| compound | space group | case | functional | remark | result | experiment |
|---|---|---|---|---|---|---|
| BaBr6CdSr | Imm2, orthorhombic | - | HSE06 hybrid DFT | - | lowest optical phonon at the zone centre (negative if imaginary) -59.69 cm⁻¹ | - |
| AlCs2Te4V | C2, monoclinic | - | HSE12s | - | net moment 0.25 μB per atom | - |
| MgN2V | R-3m, rhombohedral | - | DFT-LDA | - | density of states within about 0.2 eV of the Fermi level 0.579 states/eV per atom; mean Fermi velocity 2.975 10⁵ m/s | - |
| AlTaO4 | F-43m | on the lattice of AlVO4 | G0W0+BSE | - | binding energy of the lowest direct exciton 1.623 eV; energy of the lowest bright exciton 6.610 eV; refractive index at 589 nm with excitons 1.555 | - |
| Ir2NiPt | Pmmm, orthorhombic | - | SG4 | - | lowest optical phonon at the zone centre (negative if imaginary) 104.5 cm⁻¹ | - |
| Te2TlY | R3m, rhombohedral | - | vdW-DF3-opt1 | - | energy of formation -1.05 eV per atom | - |
| AgAlZr | P-6m2, hexagonal | - | DFT (PBEsol) | - | resistivity times mean free path, ρλ (mean over directions) 14.26 10⁻¹⁶ Ω m²; resistivity times mean free path, ρλ (in the basal plane) 19.53 10⁻¹⁶ Ω m²; resistivity times mean free path, ρλ (along c) 9.265 10⁻¹⁶ Ω m²; Poisson's ratio (Hill average) 0.280; longitudinal speed of sound in a polycrystal 5.386 km/s; transverse speed of sound in a polycrystal 2.978 km/s | - |
| Hg2Mg2Se3Te | Fmm2, orthorhombic | - | HSE06 hybrid DFT | - | density 5.747 g/cm³; mean distance to the nearest neighbour 2.633 Å; lattice constant a 8.777 Å; lattice constant b 8.793 Å; lattice constant c 12.20 Å; mean distance from Te to its 4 nearest neighbours 2.786 Å | - |
| Zn2HgSTe2 | Imm2 | - | revTPSS | doubtful: it includes the strain energy of another functional's geometry | energy of formation -0.30 eV per atom | - |
| Ge2LaMgRu2 | P4mm, tetragonal | - | PET-OMat-S (machine-learned potential) | - | volume 20.1 Å³ per atom | - |
| cubic zirconium trialuminide | - | at 6 GPa | r2SCAN meta-GGA | - | volume 16.2 Å³ per atom | ZrAl3 (I4/mmm) at ambient pressure: volume 17.34 Å³/atom (diffraction) |
| BaMoO8SrW | I-4m2, tetragonal | - | LDA+U | - | shear modulus (Hill average) 18.23 GPa; Young's modulus (Hill average) 50.34 GPa; elastic constant C11 129.5 GPa; elastic constant C12 28.93 GPa; elastic constant C13 40.70 GPa; elastic constant C33 159.0 GPa | - |
| Cu2GeMgTe4 | I-42m, tetragonal | at 2 GPa | optPBE-vdW | doubtful: the gap is so narrow that the bands may be crossed or inverted | calculated smallest direct gap 0.052 eV | - |
| As2Ni2Sr | I4/mmm, tetragonal | - | HSE06 hybrid DFT | doubtful: it relaxed to a cell whose proportions differ from the given one's by over 8% | calculated band gap 0.00 eV | band gap 0 eV (a metal, no gap) |
| Al2AsSb | R3m, rhombohedral | - | PET-OMAD-S (machine-learned potential) | - | shear modulus (Hill average) 31.27 GPa; Young's modulus (Hill average) 79.23 GPa; elastic constant C11 102.3 GPa; elastic constant C12 33.63 GPa; elastic constant C13 31.58 GPa; elastic constant C33 112.2 GPa | - |
| SrPt4Ag | F-43m | - | DFT (PBEsol) | - | Drude plasma energy (mean over directions) 4.144 eV; resistivity times mean free path, ρλ (mean over directions) 15.13 10⁻¹⁶ Ω m²; Poisson's ratio (Hill average) 0.323; longitudinal speed of sound in a polycrystal 4.081 km/s; transverse speed of sound in a polycrystal 2.086 km/s; elastic Debye temperature 265.2 K | - |
| AsIn3Te4Zn | P1, triclinic | - | PBEsol+D3 | - | mean electron mass 0.06 electron masses | - |
| K2AgSbO4 | I-4 | +2% biaxial strain in the (001) plane, other dimensions held | r2SCAN meta-GGA | - | mean electronic relative permittivity 3.248; long-wavelength refractive index (mean over directions) 1.802 | - |
| Ga4SSe2Te | Pm, monoclinic | - | rVV10 | - | calculated band gap 0.35 eV | - |
| BIn3N2P2 | P-4m2, tetragonal | -1.5% biaxial strain in the (001) plane | PBEsol+D3 | - | density of states within about 0.2 eV of the Fermi level 0.133 states/eV per atom | - |
| LaNbO6Sr2 | C2/m, monoclinic | - | MACE-MPA-0+D3(BJ) (machine-learned potential) | - | shear modulus (Hill average) 43.43 GPa; Young's modulus (Hill average) 116.8 GPa; Poisson's ratio (Hill average) 0.345; longitudinal speed of sound in a polycrystal 5.794 km/s; transverse speed of sound in a polycrystal 2.820 km/s; elastic Debye temperature 380.0 K | - |
| In2Ga3P4Sb | R3m | -0.8% biaxial strain in the (0001) plane | DFT (PBEsol) | - | volume 23.6 Å³ per atom | - |
| In2S3Sb2Se3 | R3m, rhombohedral | - | rVV10 | without LO-TO splitting | top optical phonon 255 cm⁻¹ | - |
| HfMnPt2 | I4/mmm, tetragonal | - | r2SCAN meta-GGA | - | energy of formation -0.94 eV per atom | - |